RuAgF$_{6}$ (P$\bar{3}$1c, #163), at p = 5 GPa | DFT-PBEsol | mean atomic volume: 12.6 Å³ per atom
Mg6MnO8 (Fm-3m) | DFT-PBEsol | mean atomic volume: 9.8 Å³ per atom
V$_{4}$Co$_{5}$P$_{5}$ (I$\bar{4}$, #82) | DFT-PBEsol | mean atomic volume: 13.0 Å³ per atom
CsCl-type uranium monobismuthide | HSE03 | mean atomic volume: 28.7 Å³ per atom; vs measured: UBi (Fm-3m): volume 32.22 Å³/atom (diffraction)
CaMgO$_{4}$ (P2$_{1}$/c, #14), ordered P$\bar{1}$ structure with 67% unlike-atom pairs | DFT-PBEsol | mean atomic volume: 11.0 Å³ per atom
sodium oxide (Fd$\bar{3}$m, #227) | DFT-r2SCAN | mean atomic volume: 40.9 Å³ per atom; vs measured: Na2O (Fm-3m): volume 14.25 Å³/atom (diffraction)
ScTiMn$_{2}$Cu$_{8}$Ga$_{4}$ (I4/mmm, #139) | DFT-PBEsol | mean atomic volume: 13.1 Å³ per atom
BaLuP$_{2}$O$_{8}$ (P$\bar{3}$m1, #164), at p = 2 GPa | DFT-PBEsol | mean atomic volume: 15.1 Å³ per atom
La2Co2Ge (R-3m) | DFT-HSE06 | mean atomic volume: 25.6 Å³ per atom
CdSe (Fm-3m) | rev-vdW-DF2 | mean atomic volume: 23.1 Å³ per atom; vs measured: CdSe (P63mc): volume 28.05 Å³/atom (diffraction)
TiIr$_{4}$Cu (F$\bar{4}$3m, #216) | DFT-PBEsol | mean atomic volume: 15.3 Å³ per atom
InAlSbAs (P3m1, #156) | optB88-vdW | mean atomic volume: 30.0 Å³ per atom
Ge$_{6}$SnSe$_{8}$ (R$\bar{3}$, #148) | r2SCAN+rVV10 | mean atomic volume: 25.9 Å³ per atom
ZrP$_{12}$ (Fm$\bar{3}$m, #225) | DFT-HSE06 | mean atomic volume: 19.0 Å³ per atom
lead zirconate (R$\bar{3}$, #148), under uniaxial strain of +1% in the [0001] direction | DFT-r2SCAN | mean atomic volume: 17.4 Å³ per atom; vs measured: unstrained PbZrO3 (Pbam): volume 14.25 Å³/atom (300 K, diffraction)
monoclinic Cr$_{5}$Te$_{8}$ | DFT-PBEsol | mean atomic volume: 23.8 Å³ per atom